Relaxed structures from a DFT study of Sr on Zr's site in Pb2ZrTiO6 (R3m)

They can include metastable forms and reference structures, such as a clean host or a free molecule. Learned potentials proposed many of the starting structures, and made any amorphous part.

A periodic cell (O36Pb12SrTi6Zr5), relaxed in r2SCAN with forces of up to 0.15 eV/Å left:
60
Lattice="5.7339 -6.621 -4.7477 -2.867 8.2762 -4.7477 5.7339 6.621 4.7477" pbc="T T T"
O 3.896 2.268 -7.384
Ti 2.844 1.573 -6.117
O 5.673 -1.591 -5.378
O 1.488 5.735 -5.324
O 4.346 5.776 -5.198
O 2.652 3.254 -5.113
O 7.184 6.029 -5.117
O 4.057 0.745 -5
Pb 3.052 -1.675 -4.885
Pb 5.821 3.173 -4.852
Pb 0.167 3.249 -4.849
Zr 5.813 -0.039 -3.921
Zr 2.921 4.953 -3.852
Zr 8.632 4.956 -3.902
O 6.915 4.121 -3
O 4.424 -1.091 -2.88
O 7.325 -0.866 -2.865
O 1.197 4.299 -2.905
O 2.589 6.848 -2.885
O 7.024 8.93 -2.879
O 5.678 1.715 -2.828
O 4.114 9.059 -2.692
O 4.165 4.009 -2.597
Pb 0.088 6.359 -2.575
O 8.364 6.519 -2.609
Pb 5.44 -3.402 -2.523
Pb 8.767 1.537 -2.467
Pb 3.031 1.632 -2.489
Pb 5.939 6.673 -2.537
Ti 5.899 3.41 -1.576
Ti 2.841 -1.708 -1.526
Ti 8.593 -1.684 -1.483
Ti 0.019 3.249 -1.515
Ti 2.952 8.189 -1.444
O 3.19 -0.094 -0.716
O 7.324 2.645 -0.662
O 1.21 7.64 -0.687
O 2.531 9.986 -0.684
O 1.538 2.726 -0.634
Pb 5.644 -0.288 -0.457
O 8.549 0.074 -0.546
O 10.156 2.41 -0.453
O 4.435 2.536 -0.47
O 5.763 4.969 -0.505
O 6.9 7.548 -0.547
O 4.368 12.465 -0.399
O 4.107 7.427 -0.347
Pb 2.946 4.719 -0.068
Pb 11.19 0.012 -0.004
O 5.095 1.771 0.62
Zr 8.382 1.611 0.879
Zr 5.804 6.578 0.925
Sr 2.762 1.472 0.998
O 8.706 3.321 1.938
O 7.376 5.75 1.893
O 5.801 8.412 1.902
O 3.191 3.548 2.031
O 4.225 10.636 1.973
O 4.32 5.918 2.092
Pb 5.62 3.432 2.289

A periodic cell (O36Pb12SrTi6Zr5, charge +2), relaxed in r2SCAN with forces of up to 0.14 eV/Å left:
60
Lattice="5.7339 -6.621 -4.7477 -2.867 8.2762 -4.7477 5.7339 6.621 4.7477" pbc="T T T"
O 3.903 2.41 -7.404
Pb 2.593 4.629 -7.331
Ti 2.888 1.573 -6.151
O 5.798 -1.615 -5.335
O 1.346 5.748 -5.265
O 2.667 3.302 -5.15
O 4.195 5.945 -5.175
O 7.093 5.976 -5.084
O 4.102 0.773 -5.038
Pb 5.78 3.147 -4.862
Pb 0.166 3.238 -4.867
Zr 5.767 -0.021 -3.901
Zr 2.898 4.906 -3.825
Zr 8.633 4.99 -3.837
Sr 0.103 9.647 -3.669
O 7.026 4.03 -3.052
O 1.713 -0.806 -2.981
O 7.388 -0.81 -2.866
O 1.237 4.234 -2.856
O 7.043 9.064 -2.918
O 4.445 -1.017 -2.754
O 5.702 1.723 -2.803
O 2.529 6.814 -2.836
O 4.25 4.065 -2.601
O 8.415 6.587 -2.645
Pb 5.919 6.729 -2.569
O 4.209 8.9 -2.642
Pb 2.82 1.475 -2.499
Pb 8.705 1.676 -2.471
Pb 0.126 6.32 -2.512
Pb 2.447 11.861 -2.156
Ti 2.836 -1.75 -1.611
Ti 5.892 3.433 -1.65
Ti 0.077 3.218 -1.476
Ti 8.434 -1.629 -1.446
Ti 2.952 8.132 -1.447
O 7.398 2.637 -0.76
O 2.492 10.035 -0.837
O 3.006 -0.126 -0.715
O 1.2 7.675 -0.662
O 4.116 12.367 -0.737
O 8.645 0.091 -0.595
O 1.561 2.618 -0.553
O 5.975 5.033 -0.64
O 6.92 7.637 -0.597
Pb 5.488 -0.382 -0.535
O 10.179 2.44 -0.462
O 4.08 7.343 -0.312
O 4.65 2.644 -0.233
Pb 8.706 4.837 -0.174
Pb 11.203 0.126 -0.033
Pb 2.851 4.663 -0.017
Zr 5.827 6.578 0.817
Zr 8.279 1.608 0.863
O 5.402 2.171 0.913
O 8.633 3.359 1.827
O 5.861 8.346 1.932
O 4.264 10.637 1.95
O 4.54 5.557 2.041
O 3.063 3.47 2.157

A periodic cell (O36Pb12SrTi6Zr5, charge +1, atomic moments summing to 0.9 μB), relaxed in r2SCAN with forces of up to 0.45 eV/Å left:
60
Lattice="5.7339 -6.621 -4.7477 -2.867 8.2762 -4.7477 5.7339 6.621 4.7477" pbc="T T T"
O 3.86 2.428 -7.378
Pb 2.595 4.655 -7.305
Ti 2.864 1.554 -6.143
O 5.787 -1.611 -5.338
O 1.457 5.759 -5.304
O 4.298 5.847 -5.182
O 7.182 5.988 -5.162
O 4.104 0.774 -5.056
O 2.636 3.274 -5.131
Pb 2.986 -1.75 -4.867
Pb 0.171 3.227 -4.857
Pb 5.846 3.167 -4.864
Zr 5.762 -0.019 -3.912
Zr 8.66 4.967 -3.882
Zr 2.93 4.904 -3.829
Sr 0.003 9.681 -3.684
O 6.941 4.19 -3.011
O 7.338 -0.808 -2.854
O 5.787 1.762 -2.854
O 1.222 4.274 -2.881
O 2.58 6.822 -2.877
O 7.01 9.037 -2.883
O 4.398 -0.999 -2.828
O 0.131 1.774 -2.837
O 8.393 6.609 -2.679
O 4.146 8.995 -2.651
O 4.201 4.003 -2.581
Pb 5.926 6.718 -2.552
Pb 2.827 1.524 -2.469
Pb 8.678 1.558 -2.466
Pb 0.139 6.334 -2.545
Ti 5.904 3.446 -1.649
Ti 2.849 -1.728 -1.548
Ti 8.557 -1.671 -1.491
Ti 0.026 3.232 -1.495
Ti 2.951 8.172 -1.425
O 3.115 -0.099 -0.703
O 7.382 2.686 -0.722
O 1.201 7.646 -0.708
O 2.547 9.977 -0.666
O 1.56 2.643 -0.606
O 6.921 7.56 -0.565
Pb 5.595 -0.447 -0.509
O 8.571 0.085 -0.541
O 5.805 4.962 -0.518
O 4.307 12.425 -0.5
O 10.178 2.436 -0.434
O 4.565 2.482 -0.403
O 4.096 7.392 -0.322
Pb 11.176 0.06 -0.017
Pb 2.804 4.709 -0.047
O 5.262 1.825 0.63
Zr 8.299 1.619 0.87
Zr 5.762 6.569 0.883
O 8.646 3.369 1.874
O 7.36 5.778 1.872
O 3.105 3.541 2.031
O 4.246 10.655 2.006
O 4.364 5.841 2.108
Pb 5.562 3.563 2.407

A periodic cell (O36Pb12SrTi6Zr5, charge +2), relaxed in r2SCAN with forces of up to 0.14 eV/Å left:
60
Lattice="5.7339 -6.621 -4.7477 -2.867 8.2762 -4.7477 5.7339 6.621 4.7477" pbc="T T T"
O 4.122 1.782 -7.565
O 1.671 2.64 -7.545
Ti 2.859 1.69 -6.187
O 7.02 5.523 -5.349
O 4.184 6.067 -5.283
O 5.936 -1.695 -5.171
O 4.104 0.568 -5.219
O 3.159 3.25 -5.201
O 1.351 5.595 -5.243
Pb 5.732 3.324 -4.842
Zr 5.679 0.088 -3.911
Zr 8.621 4.875 -3.941
Zr 2.872 4.999 -3.893
O 8.053 -2.784 -2.892
O 5.338 1.88 -2.934
O 7.504 3.42 -2.889
O 4.82 4.637 -2.949
O 4.686 8.389 -2.899
O 2.104 9.269 -2.87
O 4.435 -1.088 -2.799
O 1.603 -0.729 -2.815
O 7.502 -0.111 -2.849
O 1.46 3.864 -2.824
O -1.251 4.444 -2.799
O 7.795 6.442 -2.8
O 2.608 6.641 -2.815
Pb -0.005 6.571 -2.574
Pb 5.677 -3.194 -2.519
Pb 2.833 1.611 -2.39
Pb 8.636 1.645 -2.261
Pb 5.724 6.584 -2.248
Ti 2.881 -1.672 -1.474
Ti 8.63 -1.681 -1.506
Ti 5.75 3.249 -1.505
Ti -0.003 3.404 -1.501
Ti 2.833 8.228 -1.52
O 8.922 0.101 -0.653
O 1.102 2.212 -0.672
O 4.212 2.827 -0.678
O 3.103 -0.099 -0.603
O 9.798 2.695 -0.605
O 6.059 4.977 -0.611
O 4.255 7.101 -0.636
O 1.304 7.683 -0.595
O 7.009 2.224 -0.508
O 6.966 7.64 -0.514
O 3.234 9.865 -0.542
O 4.219 12.577 -0.453
Pb 5.736 -0.053 -0.125
Pb 0.064 -0.013 -0.109
Pb 2.855 4.989 -0.138
Pb 8.609 4.98 -0.112
Pb 5.729 9.921 -0.137
Zr 8.692 1.594 0.934
Zr 5.708 6.582 0.934
Sr 2.853 1.681 1.039
O 5.035 8.354 1.828
O 4.359 5.471 1.867
O 8.361 3.294 1.964
Pb 5.835 3.32 2.228

A periodic cell (O36Pb12SrTi6Zr5), relaxed in r2SCAN:
60
Lattice="5.7339 -6.621 -4.7477 -2.867 8.2762 -4.7477 5.7339 6.621 4.7477" pbc="T T T"
O 3.162 0.099 -7.609
O 3.537 2.716 -7.615
Ti 2.884 1.63 -6.254
O 5.556 -1.627 -5.27
O 4.391 1.078 -5.297
O 4.41 5.608 -5.333
O 7.272 6.03 -5.292
O 2.531 3.245 -5.223
O 1.533 6.004 -5.232
Pb 5.758 3.38 -4.805
Zr 5.757 0.04 -3.911
Zr 2.911 4.892 -3.94
Zr 8.639 5.034 -3.91
O 4.173 -0.715 -2.854
O 0.235 1.804 -2.881
O 6.09 1.88 -2.947
O 4.247 3.797 -2.9
O 1.269 4.419 -2.852
O 6.793 4.688 -2.903
O 3.65 6.621 -2.876
O 1.639 8.379 -2.874
O 6.754 8.412 -2.875
O 3.195 -3.316 -2.836
O 7.148 -0.921 -2.833
O 4.05 9.386 -2.822
Pb 5.681 -3.218 -2.588
Pb 8.61 1.548 -2.529
Pb 0.034 6.476 -2.524
Pb 2.836 1.666 -2.393
Pb 5.736 6.577 -2.266
Ti 2.891 -1.672 -1.532
Ti 8.598 -1.675 -1.529
Ti -0.025 3.307 -1.489
Ti 5.708 3.27 -1.521
Ti 2.879 8.304 -1.487
O 2.568 -0.11 -0.686
O 1.519 2.757 -0.662
O 8.379 0.088 -0.62
O 4.521 2.27 -0.624
O 7.276 2.749 -0.558
O 5.441 4.999 -0.602
O 7.255 7.111 -0.621
O 4.535 7.651 -0.59
O 4.385 12.203 -0.59
O 10.193 2.324 -0.469
O 1.64 7.235 -0.503
O 2.597 9.895 -0.487
Pb 5.741 -0.069 -0.128
Pb 2.831 4.9 -0.104
Pb 8.632 4.94 -0.112
Pb 5.733 9.961 -0.117
Zr 8.5 1.62 0.836
Zr 5.753 6.645 0.917
Sr 2.829 1.535 1.038
O 7.157 5.455 1.801
O 3.15 3.658 1.903
O 4.169 6.056 1.941
O 4.256 10.605 1.918
Pb 5.732 3.4 2.227
Pb 5.637 6.616 4.628

A periodic cell (O36Pb12SrTi6Zr5, charge -1, atomic moments summing to 0.9 μB), relaxed in r2SCAN with forces of up to 0.24 eV/Å left:
60
Lattice="5.7339 -6.621 -4.7477 -2.867 8.2762 -4.7477 5.7339 6.621 4.7477" pbc="T T T"
O 3.105 0.074 -7.595
O 3.657 2.681 -7.585
Ti 2.881 1.644 -6.242
O 5.531 -1.636 -5.292
O 4.387 1.047 -5.282
O 4.413 5.624 -5.308
O 1.531 5.99 -5.263
O 7.272 6.022 -5.259
O 2.549 3.274 -5.248
Pb 5.778 3.324 -4.798
Zr 5.75 0.004 -3.9
Zr 2.904 4.912 -3.914
Zr 8.629 4.993 -3.898
O 3.168 -3.281 -2.856
O 4.144 -0.721 -2.866
O 0.236 1.79 -2.886
O 6.056 1.809 -2.948
O 4.271 3.829 -2.904
O 1.243 4.398 -2.876
O 6.913 4.415 -2.902
O 3.408 6.632 -2.853
O 4.072 9.322 -2.85
O 7.142 -0.973 -2.829
O 1.588 8.451 -2.847
O 6.897 8.637 -2.838
Pb 5.685 -3.272 -2.527
Pb 8.618 1.576 -2.51
Pb 0.022 6.508 -2.51
Pb 2.875 1.657 -2.4
Pb 5.738 6.609 -2.39
Ti 2.878 -1.676 -1.529
Ti 8.605 -1.674 -1.516
Ti -0.014 3.304 -1.505
Ti 5.747 3.29 -1.517
Ti 2.87 8.276 -1.498
O 2.553 -0.104 -0.696
O 4.535 2.24 -0.668
O 1.532 2.781 -0.684
O 8.396 0.066 -0.584
O 7.288 2.722 -0.558
O 5.487 4.949 -0.563
O 7.266 7.171 -0.568
O 4.485 7.617 -0.572
O 4.395 12.189 -0.59
O 10.194 2.311 -0.496
O 1.616 7.213 -0.508
O 2.627 9.885 -0.515
Pb 5.737 -0.049 -0.096
Pb 2.872 4.935 -0.087
Pb 8.608 4.965 -0.116
Pb 5.736 9.941 -0.111
Zr 8.535 1.634 0.839
Zr 5.75 6.643 0.876
Sr 2.853 1.587 0.986
O 7.133 5.447 1.808
O 3.203 3.669 1.921
O 4.154 6.075 1.938
O 4.275 10.576 1.893
Pb 5.742 3.384 2.244
Pb 5.66 6.623 4.661

A periodic cell (O36Pb12SrTi6Zr5, charge -2), relaxed in r2SCAN with forces of up to 0.12 eV/Å left:
60
Lattice="5.7339 -6.621 -4.7477 -2.867 8.2762 -4.7477 5.7339 6.621 4.7477" pbc="T T T"
O 3.037 0.07 -7.575
O 3.796 2.62 -7.554
Ti 2.878 1.654 -6.24
O 5.534 -1.627 -5.316
O 4.379 1.013 -5.272
O 2.6 3.31 -5.268
O 4.403 5.643 -5.308
O 1.512 5.977 -5.282
O 7.277 5.995 -5.267
Pb 5.779 3.3 -4.77
Zr 5.733 -0.014 -3.885
Zr 2.898 4.957 -3.886
Zr 8.621 4.981 -3.887
O 3.107 -3.237 -2.869
O 4.113 -0.732 -2.881
O 0.218 1.79 -2.888
O 6.016 1.76 -2.94
O 4.317 3.889 -2.904
O 7.013 4.234 -2.904
O 1.23 4.359 -2.9
O 4.118 9.236 -2.851
O 7.141 -0.995 -2.832
O 3.207 6.63 -2.833
O 1.562 8.591 -2.808
O 7 8.824 -2.8
Pb 5.682 -3.347 -2.471
Pb 8.59 1.625 -2.492
Pb 0.068 6.564 -2.476
Pb 5.74 6.66 -2.473
Pb 2.868 1.66 -2.418
Ti 2.874 -1.68 -1.536
Ti 8.611 -1.663 -1.519
Ti -0.024 3.325 -1.52
Ti 5.767 3.319 -1.521
Ti 2.863 8.278 -1.504
O 2.56 -0.079 -0.717
O 4.527 2.258 -0.707
O 1.521 2.788 -0.699
O 8.421 0.053 -0.563
O 7.291 2.679 -0.562
O 4.438 7.574 -0.569
O 4.391 12.213 -0.583
O 10.18 2.333 -0.512
O 5.535 4.929 -0.54
O 1.57 7.221 -0.521
O 7.258 7.255 -0.521
O 2.684 9.89 -0.524
Pb 2.878 4.979 -0.07
Pb 8.571 4.99 -0.1
Pb 5.752 9.936 -0.09
Pb 5.746 -0.024 -0.042
Sr 2.871 1.644 0.931
Zr 8.58 1.637 0.858
Zr 5.731 6.65 0.855
O 7.106 5.465 1.815
O 3.212 3.677 1.92
O 4.142 6.071 1.943
O 4.298 10.573 1.876
Pb 5.75 3.393 2.257
Pb 5.697 6.631 4.704

A periodic cell (O36Pb12SrTi6Zr5, charge +2), relaxed in HSE06:
60
Lattice="5.7339 -6.621 -4.7477 -2.867 8.2762 -4.7477 5.7339 6.621 4.7477" pbc="T T T"
O 3.887 2.414 -7.407
Pb 2.567 4.616 -7.284
Ti 2.922 1.573 -6.142
O 5.806 -1.624 -5.33
O 1.323 5.754 -5.283
O 2.674 3.308 -5.159
O 4.149 5.965 -5.187
O 4.13 0.782 -5.061
O 7.053 5.954 -5.091
Pb 5.828 3.119 -4.826
Pb 0.173 3.232 -4.832
Zr 5.776 -0.021 -3.885
Zr 2.916 4.888 -3.8
Zr 8.638 5.002 -3.837
Sr 0.08 9.668 -3.681
O 1.738 -0.782 -3.013
O 7.066 4.02 -3.03
O 7.381 -0.817 -2.855
O 1.258 4.224 -2.862
O 7.032 9.089 -2.942
O 4.435 -0.998 -2.753
O 0.155 1.726 -2.838
O 5.734 1.722 -2.821
O 2.544 6.792 -2.831
O 8.426 6.612 -2.683
O 4.202 8.883 -2.663
O 4.291 4.066 -2.636
Pb 2.808 1.442 -2.474
Pb 0.153 6.304 -2.48
Pb 5.934 6.739 -2.549
Pb 8.679 1.678 -2.44
Pb 2.396 11.848 -2.13
Ti 2.82 -1.75 -1.606
Ti 5.91 3.456 -1.631
Ti 0.08 3.213 -1.474
Ti 2.97 8.112 -1.452
Ti 8.395 -1.634 -1.418
O 2.494 10.027 -0.858
O 4.076 12.377 -0.78
O 2.962 -0.147 -0.713
O 7.378 2.628 -0.747
O 6.004 5.04 -0.663
O 8.618 0.083 -0.595
O 1.537 2.612 -0.567
O 6.953 7.63 -0.609
O 1.239 7.652 -0.645
Pb 5.46 -0.407 -0.516
O 10.173 2.44 -0.52
O 4.108 7.356 -0.342
O 4.649 2.681 -0.224
Pb 8.716 4.83 -0.141
Pb 11.202 0.128 -0.001
Pb 2.833 4.672 0.032
Zr 5.845 6.589 0.815
Zr 8.262 1.603 0.875
O 5.352 2.226 0.921
O 8.621 3.37 1.809
O 4.296 10.664 1.901
O 4.58 5.515 1.993
O 3.02 3.494 2.162

A periodic cell (O36Pb12SrTi6Zr5), relaxed in HSE06 with forces of up to 0.15 eV/Å left:
60
Lattice="5.7339 -6.621 -4.7477 -2.867 8.2762 -4.7477 5.7339 6.621 4.7477" pbc="T T T"
O 3.872 2.274 -7.39
Ti 2.871 1.58 -6.107
O 5.691 -1.604 -5.378
O 1.475 5.74 -5.341
O 4.33 5.792 -5.211
O 2.656 3.259 -5.123
O 7.173 6.006 -5.148
O 4.082 0.755 -5.028
Pb 3.052 -1.669 -4.836
Pb 0.182 3.246 -4.81
Pb 5.851 3.156 -4.811
Pb 8.304 8.281 -4.7
Zr 5.815 -0.041 -3.916
Zr 8.646 4.957 -3.897
Zr 2.939 4.943 -3.848
O 6.95 4.112 -2.981
O 4.408 -1.076 -2.894
O 7.313 -0.868 -2.875
O 5.698 1.711 -2.852
O 1.22 4.3 -2.904
O 2.598 6.834 -2.891
O 6.997 8.94 -2.895
O 8.365 6.543 -2.665
O 4.101 9.047 -2.718
O 4.204 4.01 -2.644
Pb 5.418 -3.382 -2.487
Pb 3.036 1.632 -2.463
Pb 0.124 6.341 -2.541
Pb 5.962 6.683 -2.504
Pb 8.76 1.529 -2.437
Ti 5.914 3.431 -1.565
Ti 2.82 -1.702 -1.507
Ti 8.585 -1.703 -1.468
Ti 0.017 3.238 -1.505
Ti 2.967 8.185 -1.44
O 3.164 -0.106 -0.712
O 7.296 2.63 -0.658
O 1.244 7.615 -0.678
O 2.546 9.972 -0.686
O 8.537 0.065 -0.561
O 1.514 2.713 -0.648
O 10.146 2.416 -0.488
O 4.44 2.54 -0.477
O 5.785 4.968 -0.516
O 6.93 7.532 -0.548
Pb 5.633 -0.292 -0.412
O 4.128 7.439 -0.379
O 4.359 12.458 -0.424
Pb 2.925 4.757 -0.003
O 5.037 1.789 0.603
Zr 8.364 1.61 0.882
Zr 5.817 6.585 0.927
Sr 2.73 1.49 0.986
O 8.687 3.332 1.919
O 7.367 5.753 1.892
O 5.817 8.409 1.892
O 4.257 10.653 1.94
O 3.159 3.561 2.026
O 4.306 5.915 2.045
Pb 5.59 3.423 2.306

A periodic cell (O36Pb12SrTi6Zr5, charge -2), relaxed in HSE06:
60
Lattice="5.7339 -6.621 -4.7477 -2.867 8.2762 -4.7477 5.7339 6.621 4.7477" pbc="T T T"
O 3.817 2.563 -7.543
Ti 2.903 1.645 -6.233
O 5.59 -1.624 -5.341
O 4.339 0.954 -5.278
O 2.623 3.304 -5.291
O 4.369 5.696 -5.315
O 1.492 5.899 -5.331
O 7.261 5.97 -5.292
Pb 0.024 3.334 -4.798
Pb 5.783 3.268 -4.725
Pb 2.851 8.256 -4.741
Pb 8.513 8.273 -4.718
Zr 5.73 -0.032 -3.886
Zr 2.904 4.95 -3.895
Zr 8.612 4.97 -3.874
O 5.944 1.751 -2.957
O 3.068 -3.247 -2.893
O 4.142 -0.792 -2.907
O 0.158 1.801 -2.923
O 4.315 3.907 -2.922
O 7.005 4.208 -2.925
O 1.239 4.331 -2.926
O 3.123 6.625 -2.855
O 7.019 8.853 -2.859
O 4.148 9.17 -2.881
O 7.175 -0.927 -2.846
O 8.71 6.683 -2.85
O 1.587 8.666 -2.803
Pb 8.604 1.563 -2.47
Pb 0.108 6.529 -2.451
Pb 5.727 6.704 -2.451
Pb 5.617 -3.368 -2.439
Pb 2.904 1.685 -2.387
Ti 2.864 -1.671 -1.531
Ti 8.588 -1.686 -1.507
Ti -0.024 3.312 -1.525
Ti 5.769 3.327 -1.508
Ti 2.844 8.294 -1.504
O 2.686 -0.096 -0.716
O 4.499 2.312 -0.717
O 1.483 2.721 -0.743
O 8.473 0.06 -0.59
O 7.254 2.635 -0.581
O 7.224 7.28 -0.557
O 4.411 7.527 -0.588
O 4.352 12.261 -0.602
O 10.146 2.374 -0.549
O 5.583 4.928 -0.55
O 1.542 7.267 -0.539
O 2.725 9.896 -0.541
Pb 8.575 4.982 -0.054
Pb 2.905 5.025 -0.014
Zr 8.556 1.645 0.834
Zr 5.751 6.666 0.839
Sr 2.846 1.659 0.938
O 7.135 5.512 1.819
O 3.151 3.688 1.929
O 4.167 6.034 1.898
O 4.31 10.619 1.861
Pb 5.74 3.437 2.303

A periodic cell (O36Pb12SrTi6Zr5, charge -1, net moment 1 μB), relaxed in HSE06 with forces of up to 0.11 eV/Å left:
60
Lattice="5.7339 -6.621 -4.7477 -2.867 8.2762 -4.7477 5.7339 6.621 4.7477" pbc="T T T"
O 3.876 2.607 -7.555
Ti 2.891 1.669 -6.245
O 5.667 -1.659 -5.273
O 4.319 0.915 -5.317
O 4.268 5.818 -5.283
O 7.159 5.892 -5.285
O 2.702 3.285 -5.239
O 1.411 5.911 -5.228
Pb 0.034 3.302 -4.774
Pb 5.774 3.336 -4.706
Zr 5.689 0.013 -3.91
Zr 2.875 4.903 -3.944
Zr 8.612 4.971 -3.911
O 5.894 1.81 -2.971
O 4.126 -0.785 -2.857
O 4.335 4.033 -2.903
O 7.021 4.222 -2.916
O 1.283 4.271 -2.866
O 8.676 6.713 -2.899
O 1.656 8.278 -2.887
O 4.131 9.23 -2.876
O 7.134 -0.762 -2.786
O 3.085 6.698 -2.824
O 7.033 8.886 -2.768
Pb 6.017 -3.33 -2.55
Pb 8.442 1.547 -2.475
Pb 0 6.382 -2.481
Pb 5.867 6.697 -2.443
Pb 2.852 1.677 -2.333
Ti 2.95 -1.656 -1.516
Ti 8.663 -1.662 -1.499
Ti -0.036 3.257 -1.479
Ti 5.75 3.356 -1.501
Ti 2.895 8.25 -1.419
O 2.58 -0.088 -0.675
O 4.448 2.381 -0.729
O 1.428 2.608 -0.632
O 7.231 2.6 -0.599
O 7.214 7.296 -0.552
O 4.414 7.537 -0.572
O 2.686 9.888 -0.57
O 4.306 12.272 -0.615
O 8.439 0.053 -0.538
O 10.123 2.409 -0.492
O 5.635 4.955 -0.543
O 1.58 7.291 -0.457
Pb 5.95 -0.074 -0.146
Pb 0.119 0.051 -0.02
Pb 2.794 4.976 -0.014
Pb 8.536 4.989 -0.045
Zr 8.628 1.647 0.881
Zr 5.706 6.64 0.863
Sr 3.07 1.571 1.015
O 7.114 5.58 1.825
O 8.565 3.42 1.865
O 4.127 5.885 1.898
O 5.842 8.401 1.865
O 4.337 10.682 1.875
O 2.677 3.633 1.951
Pb 6.039 3.392 2.228

A periodic cell (O36Pb12SrTi6Zr5, charge +1, net moment 1 μB), relaxed in HSE06 with forces of up to 0.14 eV/Å left:
60
Lattice="5.7339 -6.621 -4.7477 -2.867 8.2762 -4.7477 5.7339 6.621 4.7477" pbc="T T T"
O 3.812 2.423 -7.39
Pb 2.569 4.656 -7.247
Ti 2.886 1.554 -6.123
O 5.805 -1.615 -5.322
O 1.456 5.776 -5.314
O 4.288 5.865 -5.198
O 7.181 5.963 -5.197
O 4.134 0.792 -5.085
O 2.636 3.282 -5.144
Pb 2.988 -1.751 -4.807
Pb 5.903 3.145 -4.837
Pb 0.181 3.217 -4.804
Zr 5.75 -0.007 -3.893
Zr 8.689 4.976 -3.869
Zr 2.958 4.887 -3.809
Sr -0.067 9.703 -3.692
O 6.99 4.198 -2.991
O 7.326 -0.796 -2.852
O 5.84 1.777 -2.882
O 1.255 4.262 -2.881
O 2.607 6.805 -2.884
O 6.979 9.037 -2.886
O 4.365 -0.971 -2.837
O 0.147 1.769 -2.84
O 8.389 6.63 -2.707
O 4.083 9.029 -2.71
O 4.277 4.024 -2.642
Pb 2.75 1.478 -2.451
Pb 0.185 6.313 -2.517
Pb 5.952 6.73 -2.519
Pb 8.644 1.522 -2.429
Ti 5.936 3.49 -1.663
Ti 2.848 -1.715 -1.521
Ti 8.578 -1.702 -1.484
Ti 0.007 3.231 -1.475
Ti 2.977 8.178 -1.426
O 3.063 -0.105 -0.706
O 7.348 2.671 -0.707
O 1.255 7.621 -0.698
O 1.517 2.63 -0.622
O 6.959 7.542 -0.556
O 2.585 9.951 -0.627
Pb 5.65 -0.499 -0.482
O 8.562 0.076 -0.543
O 10.163 2.448 -0.459
O 4.54 2.483 -0.451
O 5.813 4.96 -0.532
O 4.31 12.416 -0.518
O 4.146 7.412 -0.377
Pb 11.153 0.053 0.034
Pb 2.747 4.748 0.015
O 5.15 1.843 0.526
Zr 8.291 1.621 0.874
Zr 5.749 6.569 0.883
O 8.646 3.377 1.866
O 7.339 5.772 1.874
O 3.046 3.554 2.023
O 4.297 10.685 1.979
O 4.332 5.827 2.053
Pb 5.609 3.553 2.43

A periodic cell (O36Pb12SrTi6Zr5, charge +2), relaxed in HSE06 with forces of up to 0.12 eV/Å left:
60
Lattice="5.7339 -6.621 -4.7477 -2.867 8.2762 -4.7477 5.7339 6.621 4.7477" pbc="T T T"
O 1.687 2.639 -7.564
O 4.117 1.794 -7.549
Ti 2.866 1.718 -6.166
O 7.023 5.521 -5.377
O 4.188 6.055 -5.299
O 5.919 -1.697 -5.173
O 4.109 0.587 -5.225
O 3.148 3.249 -5.191
O 1.354 5.612 -5.248
Pb 5.695 3.334 -4.809
Zr 5.674 0.114 -3.905
Zr 8.616 4.847 -3.933
Zr 2.856 5.011 -3.877
O 4.813 4.655 -2.951
O 8.065 -2.781 -2.883
O 7.498 -0.061 -2.892
O 5.326 1.9 -2.946
O 7.534 3.389 -2.894
O 4.727 8.368 -2.93
O 2.115 9.253 -2.87
O 4.44 -1.059 -2.797
O 1.593 -0.743 -2.833
O 1.449 3.875 -2.827
O -1.246 4.443 -2.811
O 7.749 6.39 -2.838
O 2.614 6.644 -2.829
Pb 5.681 -3.149 -2.495
Pb -0.031 6.58 -2.55
Pb 2.827 1.609 -2.365
Pb 8.646 1.636 -2.247
Pb 5.724 6.573 -2.238
Ti 2.871 -1.671 -1.451
Ti 8.645 -1.706 -1.5
Ti 5.751 3.235 -1.482
Ti -0.001 3.416 -1.478
Ti 2.815 8.236 -1.523
O 8.917 0.092 -0.674
O 1.095 2.233 -0.68
O 4.235 2.811 -0.683
O 4.262 7.097 -0.662
O 3.053 -0.115 -0.606
O 9.798 2.682 -0.621
O 6.058 4.971 -0.622
O 1.307 7.682 -0.626
O 3.235 9.862 -0.558
O 7.01 2.22 -0.516
O 6.981 7.634 -0.529
O 4.22 12.553 -0.47
Pb 5.775 -0.055 -0.093
Pb 0.074 -0.004 -0.068
Pb 2.861 5.009 -0.091
Pb 8.6 4.986 -0.082
Pb 5.718 9.917 -0.101
Zr 8.714 1.588 0.929
Zr 5.702 6.574 0.922
Sr 2.862 1.683 1.05
O 4.359 5.473 1.846
O 5.009 8.33 1.802
O 8.376 3.288 1.949
Pb 5.864 3.319 2.248
